Ge4RuP4 (P1) (-1.5% uniaxial strain along [100]) was studied in MS2 (remark: doubtful: the k-points may have missed a band edge, or a crossing of bands), where its hole eff. mass (directional harmonic avg.) equals 1.265 mₑ.

orthorhombic TaCoPtAl₅ (Pmm2, #25) was studied in HSE, where its min. optical phonon freq. at Γ (imag. as negative) equals 85.97 cm⁻¹.

tetragonal Y₆Fe₄AgAu (I4/mmm, #139) was studied in GAM (remark: doubtful), where its average volume per atom equals 22.9 Å³/atom.

orthorhombic Mg₂HgSnSe₄ (Pmm2, #25) was studied in GGA-PBEsol, where its min. optical phonon freq. at Γ (imag. as negative) equals 34.61 cm⁻¹.

UReB3 (P63/mmc) (+2.4% uniaxial strain along [11-20]) was studied in r2SCAN+SOC, where its near-Fermi-level density of states (DOS, window half-width ≈ 0.2 eV) equals 0.848 states/eV per atom, its elastic strain energy equals 10.41 meV atom⁻¹ and its uniaxial stress (tension positive) equals 11.82 GPa.

trigonal Ga₄Al₄TeSe₇ (P3m1, #156) (biaxially strained by -0.75% in the (0001) plane) was studied in r2SCAN+D3(BJ), where its strain perpendicular to the (0001) plane equals 0.404 %.

Within GGA-PBEsol, tetragonal IrRh₆In (P4/mmm, #123) (+3% [001] uniaxial strain) (remark: doubtful: two programs disagree under PBEsol) is found to have an extinction coefficient at 589 nm of 5.476.

Within HISS, rhombohedral Cr₂InTaO₆ (R3, #146) (remark: doubtful: this method may have relaxed the cell to another structure than the given one) is found to have an average volume per atom of 11.6 Å³/atom.

rhombohedral HfSi₄C₅ (R3m, #160) was studied in MACE-MPA-0 (machine-learned potential), where its elastic modulus C11 equals 336.6 GPa, its elastic modulus C12 equals 118.7 GPa, its elastic modulus C13 equals 106.1 GPa, its elastic modulus C33 equals 362.2 GPa and its elastic modulus C44 equals -49.92 GPa.

Within GGA-PBEsol, tetragonal NaTl₂TaSe₄ (I4̄2m, #121) (remark: doubtful) is found to have a hole eff. mass (directional harmonic avg.) of 0.461 mₑ.

pyrite IrO₂ (at a pressure of 10 GPa) was studied in vdW-DF-cx, where its near-Fermi-level density of states (DOS, window half-width ≈ 0.4 eV) equals 0.604 states/eV per atom.

Within r²SCAN, rhombohedral Cd₅S₄Se (R3m, #160) (biaxially strained by -1% in the (0001) plane) is found to have an average volume per atom of 25.8 Å³/atom.

tetragonal SnZnSe₂ (I4̄2d, #122) was studied in optB86b-vdW, where its average volume per atom equals 25.3 Å³/atom.

Experiment gives unstrained YFe2Ge2 (ThCr2Si2-type tetragonal, I4/mmm) a = 3.968, c = 10.463 Å (X-ray powder diffraction refinement). YFe2Ge2 (I4/mmm) (+1.5% biaxial strain in the (001) plane) was studied in GGA-PBEsol (remark: doubtful), where its c lattice constant equals 9.709 Å.

Within r2SCAN+D3(BJ), C6H6IN (P21/m) is found to have a formation energy of -0.06 eV atom⁻¹.

Within r2SCAN+D3(BJ), monoclinic MnC₂N₂S₂ (C2/m, #12) (uud state) is found to have a magnetic moment per atom of 0.24 μB per atom.

Within r²SCAN, tetragonal PtCo₃Al₄ (P4/mmm, #123) (+1.5% [110] uniaxial strain) is found to have a computed band gap of 0.00 eV.

Within PBEsol+DMFT, tetragonal HfZrIr₂Co₂Tl₂ (P4̄m2, #115) is found to have a computed band gap of 0.00 eV.

Within r2SCAN0, CsGeO6Cl (P312) (+0.8% uniaxial strain along [11-20]) is found to have a computed band gap of 5.24 eV.

Within HSE, trigonal SnZnSSe (P3m1, #156) (biaxially strained by +1% in the (0001) plane) is found to have a computed band gap of 1.42 eV.

Co5PdAl6 (Cmmm) (+1% uniaxial strain along [010]) was studied in GGA-PBEsol, where its lattice parameter a equals 4.055 Å, its b-axis lattice constant equals 12.24 Å, its c lattice constant equals 5.704 Å, its density equals 6.602 g/cm^3, its average nearest-neighbour interatomic distance equals 2.449 Å and its shortest center-to-vertex distance in the Al coordination polyhedron equals 2.434 Å.

Within OFR2, tetragonal LaRhPdSbAs (P4/nmm, #129) is found to have a near-Fermi-level density of states (DOS, window half-width ≈ 0.2 eV) of 0.440 states/eV per atom.

Within GGA-PBEsol, tetragonal Ti₅Au (P4/mmm, #123) is found to have an average volume per atom of 16.6 Å³/atom.

cubic ReFeCoGe (F4̄3m, #216) was studied in HISS, where its computed band gap equals 0.00 eV.